Task: estimate the PET-OMAD-S (machine-learned potential) result for LiMg (P-6m2) (on the lattice of LiPt).
Answer: lowest optical phonon at the zone centre (negative if imaginary) 144.3 cm⁻¹

Q: What does DFT-LDA give for AgCuI2 (I4/mcm)?
A: The calculated band gap is 0.00 eV.

Q: What does GGA-PBEsol give for Ba3MgS4 (Pm-3m)?
A: The density is 4.026 g/cm³, the mean distance to the nearest neighbour is 3.076 Å, the lattice constant a is 6.152 Å, the mean distance from Mg to its 6 nearest neighbours is 3.076 Å and the mean distance from Ba to its 6 nearest neighbours is 3.076 Å.

Task: estimate the PET-MAD-S 1.6 (machine-learned potential) result for BN (F-43m) (at 12 GPa).
Answer: volume 5.7 Å³/atom
When BN (F-43m) at ambient pressure is measured, the volume is 5.91 Å³/atom (diffraction).

Q: What does GGA-PBE give for B2 RuSc (Pm$\bar{3}$m, cubic) ((001) in-plane biaxial strain of +0.5%)?
A: The volume is 16.7 Å³/atom.
Experimentally, unstrained RuSc (Pm-3m) has a volume of 16.43 Å³/atom (diffraction).

Task: estimate the GGA-PBEsol result for beta-GaN.
Answer: bulk modulus 188 GPa
As measured, GaN (wurtzite, P63mc) has a bulk modulus of 195 GPa.

Task: estimate the rev-vdW-DF2 result for tetragonal PdK$_2$Br$_4$ (P4/mmm, tetragonal).
Answer: formation energy -1.39 eV/atom
When it is measured, the formation enthalpy is -938.1 kJ/mol (298 K).

Q: What does r²SCAN give for GaB2N2P (P3m1)?
A: The calculated band gap is 1.00 eV.

Task: estimate the GGA-PBEsol result for orthorhombic LiC (Immm, orthorhombic) ((001) in-plane biaxial strain of +0.8%).
Answer: lattice constant a 3.601 Å, lattice constant b 4.844 Å, lattice constant c 5.289 Å, density 1.365 g/cm³, mean distance to the nearest neighbour 1.726 Å and shortest distance from C to its first shell of neighbours 1.260 Å
Experimentally, LiC (Immm) has a = 3.656, b = 4.834, c = 5.442 Å (single crystal, powder X-ray diffraction, on the paper's own axes). Experimentally, unstrained LiC (orthorhombic, Immm) has a density of 1.3 g/cm³.

Q: What does GGA-PBEsol give for AgCuSi (P63/mmc)?
A: The lowest optical phonon at the zone centre (negative if imaginary) is -46.59 cm⁻¹.

Task: estimate the DFT-LDA result for NaNGeO (R3m).
Answer: formation energy -0.45 eV/atom

Task: estimate the GGA-PBE result for Ba-I (P = 3 GPa).
Answer: mean Fermi velocity 4.460 10⁵ m/s, Drude plasma energy (mean over directions) 3.880 eV and resistivity times mean free path, ρλ (mean over directions) 16.10 10⁻¹⁶ Ω m²